Calculations on a sheet of WTeSe (+2.25% biaxial strain in its plane) with Stillinger-Weber (force field) (remark: without LO-TO splitting) yield an ω_max(Γ) of 340 cm^-1.
Calculations on SiGe7 (space group P-43m) with r2SCAN (remark: without LO-TO splitting) yield an ω_max(Γ) of 388 cm^-1.
With MACE-MPA-0 (machine-learned potential), we obtain for GeSi₄C₄Sn (space group P3m1, #156) (remark: doubtful: it relaxed to a cell whose proportions differ from the given one's by over 8%; without LO-TO splitting) an ω_max(Γ) of 802 cm^-1.
Calculations on GePb5C5Sn (space group Cm) with MACE-MPA-0 (machine-learned potential) (remark: without LO-TO splitting) yield an ω_max(Γ) of 462 cm^-1.
With PET-OMat-S (machine-learned potential), we obtain for SiGe (space group P6₃/mmc, #194) (+2.4% uniaxial deformation along [112̄0], cell otherwise fixed) (remark: without LO-TO splitting) an ω_max(Γ) of 453 cm^-1. Measurements on Si0.5Ge0.5 (diamond-type random alloy, Fd-3m) find a highest zone-centre phonon of 490 cm⁻¹ (film, 300 K, Raman scattering).
With PET-OMat-S (machine-learned potential), we obtain for gallium arsenide (remark: without LO-TO splitting) an ω_max(Γ) of 252 cm^-1. Measurements on it find a highest zone-centre phonon of 268.2 cm⁻¹ (far-infrared ellipsometry).
With PET-OMat-S (machine-learned potential), we obtain for Al₂NP (space group P3m1, #156) (at 15 GPa) (remark: without LO-TO splitting) an ω_max(Γ) of 722 cm^-1.
With MACE-MPA-0 (machine-learned potential), we obtain for BaSrSn₂Se₆ (space group Imm2, #44) (remark: without LO-TO splitting) an ω_max(Γ) of 157 cm^-1.
Calculations on NiAgCu (space group P3m1, #156) with EAM (force field) (remark: without LO-TO splitting) yield an ω_max(Γ) of 232 cm^-1.
With MACE-MPA-0 (machine-learned potential), we obtain for Ca3SnSe4 (space group Pmmm) (remark: without LO-TO splitting) an ω_max(Γ) of 202 cm^-1.
Calculations on cuprite (cuprous oxide) (+0.75% equibiaxial strain in (001)) with rigid-ion Morse (force field) (remark: without LO-TO splitting) yield an ω_max(Γ) of 713 cm^-1. When unstrained Cu2O (cuprite, Pn-3m) is measured, the highest zone-centre phonon is 605 cm⁻¹ (single crystal, infrared reflectance with Kramers-Kronig transformation).
With PET-OMat-S (machine-learned potential), we obtain for a two-dimensional structure of bismuth sulfide (isotropic in-plane strain of -1%) (remark: without LO-TO splitting) an ω_max(Γ) of 289 cm^-1.
Calculations on tetragonal platinum(II) sulfide with GFN1-xTB (tight binding) (remark: doubtful: it relaxed to a cell whose proportions differ from the given one's by over 8%; without LO-TO splitting) yield an ω_max(Γ) of 370 cm^-1.
With r2SCAN+D3(BJ), we obtain for wurtzite AlP (space group P63mc) (remark: without LO-TO splitting) an ω_max(Γ) of 445 cm^-1.
Calculations on Cd₂SSe (space group P4̄m2, #115) with PET-OMAD-S (machine-learned potential) (remark: without LO-TO splitting) yield an ω_max(Γ) of 248 cm^-1.
Calculations on PdFe (space group Pm-3m) with MACE-MPA-0 (machine-learned potential) (remark: not the ground state; without LO-TO splitting) yield an ω_max(Γ) of 178 cm^-1.
Calculations on CuAu-ordered Ga2AsSb (space group P-4m2) (+3% biaxial strain in the (001) plane, other dimensions held) with PBE+D3(BJ) (remark: without LO-TO splitting) yield an ω_max(Γ) of 237 cm^-1.
With SevenNet-l3i5 (machine-learned potential), we obtain for YSc₄InN₆ (space group C2, #5) (remark: without LO-TO splitting) an ω_max(Γ) of 602 cm^-1.
Calculations on corundum-type indium oxide (+1% equibiaxial strain in (0001)) with PBE (remark: without LO-TO splitting) yield an ω_max(Γ) of 554 cm^-1. As measured, unstrained In2O3 (R-3c) has a highest zone-centre phonon of 590.3 cm⁻¹ (powder, room-temperature Raman scattering).
With r2SCAN, we obtain for rock salt barium sulfide (remark: without LO-TO splitting) an ω_max(Γ) of 146 cm^-1. Experiment gives it a highest zone-centre phonon of 150 cm⁻¹ (infrared reflection TO mode).
Calculations on wurtzite indium antimonide with revPBE (remark: without LO-TO splitting) yield an ω_max(Γ) of 161 cm^-1. In the lab, InSb (F-43m) shows a highest zone-centre phonon of 184.8 cm⁻¹.
Calculations on a two-dimensional structure of tin(II) iodide with r2SCAN (remark: without LO-TO splitting) yield an ω_max(Γ) of 147 cm^-1.
Calculations on a sheet of HfSiTe (+0.5% biaxial strain in its plane) with r2SCAN (remark: without LO-TO splitting) yield an ω_max(Γ) of 329 cm^-1.
Calculations on indium phosphide ([110]–[001] shear strain: +2.4%) with PET-OMAD-S (machine-learned potential) (remark: without LO-TO splitting) yield an ω_max(Γ) of 297 cm^-1. Experiment gives unstrained InP (zinc blende, F-43m) a highest zone-centre phonon of 305 cm⁻¹ (single crystal, 300 K, Raman scattering).